DFT results

Compound & Symmetry & Case & experimental value & Method & Theoretical E_gap [eV] \\
\hline
ordered Ba0.25Ca0.75Se & P4/mmm & - & - & HSE06 & 2.88 \\
Mg2LaHgP3 & P6_3/mmc & +2.4% uniaxial strain along [11-20], other dimensions held & - & HSE06 & 0.45 \\
RbLiPdF6 & P312 & - & - & DD-RSH-CAM & 9.27 \\
ordered Mg0.75Hg0.25Te & P-43m & at 4 GPa & - & HSE06 & 2.14 \\
FePdPt2 & P4/mmm & - & - & LAK & 0.00 \\
Fe3CoPt2 & P4/mmm & - & - & r2SCAN & 0.00 \\
3R-WS2 & R3m & - & optical gap 2.07 eV (3R) & HSE06+D3(BJ) & 1.59 \\
cinnabar (HgS) & P3221 & - & band gap 2.0 eV & HSE06 & 2.49 \\
ordered Sn0.1Ge0.1Si0.8 & Cm & - & - & r2SCAN & 0.51 \\
MgPt4ZnSb & P4/mmm & - & - & PBEsol & 0.00 \\
BaSrAsBr & R3m & - & - & PBEsol & 1.42 \\
Zn6SeSTe4 & I222 & - & - & r2SCAN & 0.83 \\
YGaAl3N5 & Imm2 & +0.5% biaxial strain in the (100) plane & - & r²SCAN+D3(BJ) & 2.49 \\
Ti4As4Te3Se & C2 & - & - & r2SCAN & 0.00 \\
MgCdPt2In2 & P-4m2 & -1% biaxial strain in the (001) plane & - & r²SCAN+SOC & 0.00 \\
FeNi2ZnN & P4/mmm & - & - & LDA & 0.00 \\
CuGa3P2Te2 & P-4m2 & on the lattice of CuIn3P2Te2 & - & HISS & 0.87 \\
HfTaIr4Zn2 & P4/mmm & - & - & r2SCAN & 0.00 \\
La2Y2O4TeSe & Amm2 & - & - & r²SCAN0 & 3.85 \\
SrCu2SiS4 & I-42m & +3.6% biaxial strain in the (001) plane & unstrained SrCu2SiS4 (P3121): band gap 3.04 eV (powder, 295 K, diffuse reflectance) & WC & 0.71 \\
Ba2CdIn2O6 & C2/m & - & - & PBEsol+D3(BJ) & 1.12 \\
CdSiTeO6 & P312 & - & - & r2SCAN & 3.24 \\
LaSi2 & P6_3mc & - & LaSi2 (I41/amd): band gap 0 eV (a metal, no gap) & PBEsol & 0.00 \\
Nb3Ga2 & P4/mbm & - & - & SOGGA & 0.00 \\
B4PAsSb2 & Pmm2 & - & - & HSE06 & 0.86 \\
YZrSn2 & Pm & - & - & HSE06 & 0.00 \\
RbKZnO2 & I4mm & - & - & DSH+SOC & 5.40 \\
YTlGeBr6 & P312 & - & - & LDA & 2.88 \\
ordered Cs1.5Rb0.5Te & P-4m2 & -1.5% biaxial strain in the (001) plane & - & LDA & 1.66 \\
Ta3RuCd2 & P4/mmm & - & - & r2SCAN & 0.00 \\
SrAg2InGe & Imm2 & - & - & HISS & 0.00 \\
GeC2N2S2 & P-1 & on the lattice of SnC2N2S2 & - & rVV10 & 2.17 \\